* rutile titanium dioxide, +0.75% biaxial strain in the (001) plane: HSEsol computed E$_{gap}$ 3.35 eV; vs measured: unstrained TiO2 (rutile, P42/mnm): band gap = 3.0 eV (direct)
* PtRuNi$_2$Si$_4$ (Pm): DFT-PBEsol mean atomic volume 12.9 Å^3/atom
* InSb (indium antimonide) (Pa$\bar{3}$): DFT-r2SCAN DOS within ~0.4 eV of E$_F$ 0.105 states/eV per atom
* MgMn (Pm$\bar{3}$m), on the lattice of LiMg: AM05 (remark: without LO-TO splitting) ω$_{max}$(Γ) 232 cm^-1
* ordered Sn$_{0.5}$Ge$_{0.5}$Te (Cm): GW (G₀W₀@PBE) (remark: doubtful: the step to a band edge, which was taken from another method's bands, may not hold here) computed E$_{gap}$ 0.27 eV
* ordered AgGaSe$_{0.5}$S$_{1.5}$ (P1), +1.2% biaxial strain in the (001) plane: DFT-PBEsol mean atomic volume 22.0 Å^3/atom
* Ba$_2$TiVS$_6$ (P$\bar{3}$m1), +2% biaxial strain in the (0001) plane, other dimensions held: SevenNet-0 (machine-learned potential) strain energy per atom 4.742 meV per atom, mean biaxial stress (tension positive) 1.577 GPa
* MoSeTe, 2D slab, +4.8% biaxial strain in its plane: MACE-MPA-0 (machine-learned potential) softest optical mode frequency at q = 0 (negative if unstable) 119.3 cm^-1
* wurtzite CdTe (P63mc): DFT-r2SCAN softest optical mode frequency at q = 0 (negative if unstable) 25.32 cm^-1
* hcp ruthenium (P6$_3$/mmc): DFT-PBE DOS within ~0.2 eV of E$_F$ 0.796 states/eV per atom, mean carrier speed at the Fermi energy 6.572 10⁵ m/s, G$_H$ 196.7 GPa, E$_{Hill}$ 490.2 GPa, elastic tensor component C$_{11}$ 580.6 GPa, elastic tensor component C$_{12}$ 192.2 GPa; vs measured: shear modulus = 172 GPa, Young's modulus = 432 GPa (hcp), C11 = 563 GPa (hexagonal, single crystal, 298 K), C12 = 187.2 GPa
* ZnGeN$_2$ (zinc germanium nitride) (P3m1), on the lattice of ZnSiN2: HSE03 computed E$_{gap}$ 0.69 eV; vs measured: unstrained ZnGeN2 (beta-NaFeO2-type orthorhombic, Pna21): band gap = 3.4 eV (powder, UV-vis diffuse reflectance)
* ordered Sn$_{0.2}$Si$_{0.8}$C (R3m): SevenNet-l3i5 (machine-learned potential) elastic tensor component C$_{44}$ 95.73 GPa
* ordered Al$_{0.75}$In$_{0.25}$Sb$_{0.5}$As$_{0.5}$ (Pmm2): PBE+D3 longitudinal sound velocity v$_l$ (polycrystalline) 4.706 km s⁻¹, transverse elastic wave velocity in the polycrystal 2.665 km s⁻¹, elastic Debye temperature θ$_D$ 291.3 K
* ordered Mg$_{0.5}$Zn$_{0.5}$O (P3m1), -2% biaxial strain in the (10-10) plane: GLLB-SC (remark: doubtful) hole effective mass (harmonic mean over directions) 1.050 m₀
* RbCuCrN$_2$ (P$\bar{4}$m2): DFT-PBE net magnetic moment μ 0.40 Bohr magnetons per atom
* HfSeTe (P2/m), +2.4% uniaxial strain along [100], other dimensions held: MACE-MPA-0+D3(BJ) (machine-learned potential) softest optical mode frequency at q = 0 (negative if unstable) 51.72 cm^-1